Calculations on AlAs3Ga5N3 (Cm) with GGA-PBEsol yield a ρ_calc of 5.487 g cm⁻³, an avg. NN distance rNN of 2.103 Å, a cell parameter a of 11.67 Å, a b-axis length of 3.598 Å, a c of 10.12 Å and a conventional unit-cell parameter β of 113.8 °. With HISS, we obtain for scandium gallium oxide (Sc3GaO) (C2/c) a mean atomic volume of 18 Å3/atom. With mTASK, we obtain for AlAs2In2P (P3m1) (at 3 GPa) an electron effective mass m* of 0.12 mₑ. Calculations on intermetallic AgCuIn (I4/mmm) with MS-PBEl yield a mean density of states in a window of roughly ±0.2 eV centred on EF of 0.399 states/eV per atom. Calculations on cadmium metaborate (Cccm) with r²SCAN-L yield an electron effective mass m* of 0.51 mₑ. Calculations on Zr2N2Te (Immm) (+3% biaxial strain in the (001) plane) with mBJ yield a calculated minimum direct band gap of 0.801 eV. With r²SCAN0, we obtain for K3TeO3F3 (R3) a calculated band gap of 5.8 eV. With r²SCAN, we obtain for Fe6MnGe (P4/mmm) a mean density of states in a window of roughly ±0.2 eV centred on EF of 0.743 states/eV per atom, a spin polarization P close to the Fermi level of -13.75 % and a maximum local spin moment of 2.775 μ_B. Calculations on GeHfSi2W2 (Amm2) with optB88-vdW (remark: doubtful: it includes the strain energy of another functional's geometry) yield a formation energy of 0.2 eV atom⁻¹. With PET-OMAD-S (machine-learned potential), we obtain for PbS2Te3Zn4 (Cm) a lowest zone-center optical phonon frequency (negative if imaginary) of 22.70 cm⁻¹. With PET-OMat-S (machine-learned potential), we obtain for ordered Sc3Mg0.5Zn0.5N (R32) (remark: doubtful) a single-crystal elastic constant C44 of 63.86 GPa, a polycrystalline Poisson's ratio ν (Hill average) of 0.215, a longitudinal sound speed in the polycrystalline material of 7.092 km/s, a vt (polycrystal) of 4.275 km/s and a θD from the mean sound velocity of 538.7 K. Calculations on C18H12Br4 (P-1) ((001) plane strained biaxially by +1.2%) with HSE06+D3 yield a calculated band gap of 2.2 eV. With HSE, we obtain for BiEu3Na3Sb2 (P-62m) a net spin moment of 2.3 μ_B/atom. Calculations on nickel aluminum selenide (Ni5AlSe2) (I4/mmm) with r²SCAN+D3(BJ) yield a calculated band gap of 0.0 eV. Calculations on rubidium cobalt bismuth chloride (RbCoBiCl6) (P312) (magnetic ordering: ferromagnetic) with vdW-DF (remark: doubtful: it relaxed to a cell whose proportions differ from the given one's by over 8%) yield a net spin moment of 0.3 μ_B/atom. With r²SCAN, we obtain for intermetallic TiWCoCu (Pm) a net spin moment of 0.2 μ_B/atom. Calculations on intermetallic Pd4AgAu2 (C2) (ordered C2 structure) with GGA-PBEsol yield a formation energy of -0.1 eV atom⁻¹. Calculations on K2CeF6 (P-62m) with PET-OMat-S (machine-learned potential) yield a mean atomic volume of 16 Å3/atom. With GGA-PBEsol, we obtain for copper zinc gallium telluride (Cu2ZnGaTe4) (Ama2) a formation energy of -0.2 eV atom⁻¹. Calculations on intermetallic Sc4FeIr (P4/mmm) with PET-OMat-S (machine-learned potential) yield a formation energy of -0.4 eV atom⁻¹. Calculations on Ba2CuInO3S (P4/nmm) with r²SCAN yield an orientationally averaged effective hole mass (harmonic average) of 1.064 mₑ and a median optical transition energy of 6.801 eV. Calculations on intermetallic NiAg3Al3 (R3m) with r²SCAN yield a mean atomic volume of 16 Å3/atom. With HSE, we obtain for lead hafnium oxide (Ima2) a calculated minimum direct band gap of 3.571 eV and an orientationally averaged effective hole mass (harmonic average) of 1.306 mₑ. Experiment gives PbHfO3 (perovskite, Pbam) a band gap of 3.4 eV (optical measurement). With r²SCAN, we obtain for intermetallic BaNi2Ga (P63/mmc) a formation energy of -0.3 eV atom⁻¹.